First-principles data

Q: What does DFT (r2SCAN) give for CoFeSrSi2 [I-4m2, tetragonal]?
A: The V/N is 16.7 Å³ per atom.

Q: What does DFT (PBEsol) give for Y2CoSi2 [C2/m]?
A: The V/N is 18.2 Å³ per atom.

Q: What does hybrid DFT (HSE06) give for K2SCl6 [C2/m]?
A: The V/N is 26.5 Å³ per atom.

Task: estimate the hybrid DFT (HSE06) result for Bi2Ge2O7 [C2/m, monoclinic].
Answer: V/N 14.9 Å³ per atom

Task: estimate the DFT (r2SCAN) result for GaLaCaS4 [P2_1/m, monoclinic].
Answer: V/N 23.6 Å³ per atom

Q: What does SevenNet-l3i5 (machine-learned potential) give for CrNiN2 [I-42d]?
A: The V/N is 10.2 Å³ per atom.

Q: What does r2SCAN+rVV10 give for RhPt2CuNi4 [I4/mmm]?
A: The V/N is 12.3 Å³ per atom.

Task: estimate the DFT (r2SCAN) result for ZnCd4Te5 [Cm, monoclinic].
Answer: V/N 33.8 Å³ per atom

Task: estimate the MACE-MPA-0 (machine-learned potential) result for Sc3NiIn2 [P4/mmm].
Answer: V/N 20.3 Å³ per atom

Task: estimate the EAM (force field) result for Ni [R-3m, rhombohedral].
Answer: V/N 10.9 Å³ per atom
Measurements on Ni (Fm-3m) find a volume of 10.94 Å³/atom (293 K, diffraction).

Task: estimate the SevenNet-l3i5 (machine-learned potential) result for Zn3MgO4 [Cmcm, orthorhombic].
Answer: V/N 12.9 Å³ per atom

Task: estimate the r2SCAN+SOC result for HfYP2 [R-3m, rhombohedral].
Answer: V/N 20.0 Å³ per atom

Task: estimate the DFT (r2SCAN) result for InPd4Y5 [P4/mmm, tetragonal].
Answer: V/N 22.4 Å³ per atom

Q: What does PET-OMat-S+D3(BJ) (machine-learned potential) give for SnSSe [F-43m, cubic]?
A: The V/N is 24.6 Å³ per atom.

Task: estimate the DFT (r2SCAN) result for Y2Pd2Au [P4/mbm].
Answer: V/N 21.1 Å³ per atom

Q: What does DFT (PBEsol) give for NiAgCu12Ge2 [Imm2]?
A: The V/N is 12.0 Å³ per atom.

Task: estimate the HSEsol result for Bi3Sc9CN2 [P-3m1, trigonal].
Answer: V/N 17.8 Å³ per atom

Task: estimate the MACE-MPA-0 (machine-learned potential) result for AgZrHfMg [P4mm, tetragonal].
Answer: V/N 21.2 Å³ per atom

Q: What does DFT (PBEsol) give for BeRbCl3 [Cmc2_1, orthorhombic]?
A: The V/N is 26.3 Å³ per atom.

Task: estimate the DFT (PBEsol) result for NbIrPb [F-43m].
Answer: V/N 20.4 Å³ per atom

Q: What does DFT (PBEsol) give for Pt7Ga2Sn [I4/mmm]?
A: The V/N is 16.1 Å³ per atom.

Task: estimate the SevenNet-l3i5 (machine-learned potential) result for Ca3BaGe2 [Pmc2_1, orthorhombic].
Answer: V/N 31.3 Å³ per atom

Q: What does rev-vdW-DF2 give for Sn3ZrTe7S [Pm, monoclinic]?
A: The V/N is 30.8 Å³ per atom.

Task: estimate the DFT (PBEsol) result for RhY3O7 [C222_1, orthorhombic].
Answer: V/N 12.7 Å³ per atom